First-principles data

Within PBEsol+DMFT, Ni4ZrSb (F-43m, cubic) (biaxially strained by +1.2% in the (001) plane) is found to have a computed band gap of 0.0 eV. Ni3CoSi4 (R3, rhombohedral) (biaxially strained by +2% in the (11-20) plane) was studied in DFT-HSE06, where its computed band gap equals 0.0 eV. Sc4PtNi2Al (R-3m) was studied in r2SCAN+rVV10, where its computed band gap equals 0.0 eV. thortveitite-type Sc2Ge2O7 (C2/m, monoclinic) (at p = 9 GPa) was studied in BEEF-vdW, where its computed band gap equals 4.6 eV. In experiments on unstrained CdSnO3 (ilmenite, R-3), the band gap is 3.07 eV. ilmenite CdSnO3 (R-3) (-1% uniaxial strain along [11-20]) was studied in DFT (LDA), where its computed band gap equals 1.0 eV. Within DD-RSH-CAM, BiAuCs2 (Cmcm, orthorhombic) is found to have a computed band gap of 1.4 eV. PbCdSTe (I-4m2) was studied in DFT-PBEsol, where its computed band gap equals 0.0 eV. Within r2SCAN0, La4PdO7 (C2/m) (-4.5% uniaxial strain along [100]) is found to have a computed band gap of 3.1 eV. Within HSE06+D3(BJ), C38H40Cl6N6O2S2 (P-1, triclinic) (at p = 1 GPa) is found to have a computed band gap of 1.0 eV. When Sr3SiO (Pnma) is measured, the optical gap is 0.84 eV (from a Tauc plot for a direct gap, at room temperature, by diffuse reflectance, on a pressed powder). Within DFT-HSE06, Sr3SiO (Pm-3m) (on the lattice of Ca3SiO) is found to have a computed band gap of 0.0 eV. Within DFT-HSE06, ScIn3AlN5 (Imm2) (+3% biaxial strain in the (001) plane) is found to have a computed band gap of 1.6 eV. Within evGW0@r2SCAN, SiSn (F-43m) (-0.75% biaxial strain in the (111) plane) is found to have a computed band gap of 1.0 eV. SbNO (I212121, orthorhombic) was studied in DFT (LDA), where its computed band gap equals 1.0 eV. TiInAgCu2Se4 (P-42m, tetragonal) was studied in DFT-HSE06, where its computed band gap equals 2.0 eV. In the lab, WTe2 (1T') shows a band gap of 0.06 eV (monolayer, film, epitaxial, approximate, spin-orbit gap, STS and ARPES). Within DFT-HSE06, WTe2 (P-6m2) is found to have a computed band gap of 1.4 eV. Within r2SCANh, CuNCO (Cm, monoclinic) (uniaxial strain ε = +2.4% along [010]) is found to have a computed band gap of 3.5 eV. Within DFT-PBEsol, Y2Zr2Se7 (C2/m) is found to have a computed band gap of 0.9 eV. BaZnGa2Cd (I-4m2) was studied in SOGGA, where its computed band gap equals 0.0 eV. Within mBEEF, Ga2Rh2Sr (Fddd, orthorhombic) is found to have a computed band gap of 0.0 eV. In the lab, unstrained LaF3 (P-3c1) shows a band gap of 10.0 eV (approximate). LaF3 (P63/mmc, hexagonal) (uniaxial strain ε = -1% along [0001]) was studied in QSGW, where its computed band gap equals 12.8 eV. Sn2C (Fm-3m, cubic) was studied in DFT-PBEsol, where its computed band gap equals 0.0 eV. Measurements on unstrained InF3 (R-3c) find a band gap of 8.2 eV. InF3 (R-3c) (-2% biaxial strain in the (0001) plane) was studied in PBE0@PBE, where its computed band gap equals 7.2 eV. VNi2Zn3 (P4/mmm) was studied in DFT-r2SCAN, where its computed band gap equals 0.0 eV. Within DFT-HSE06, Zn5NiTi2 (I4/mmm, tetragonal) (biaxially strained by +1% in the (110) plane) is found to have a computed band gap of 0.0 eV.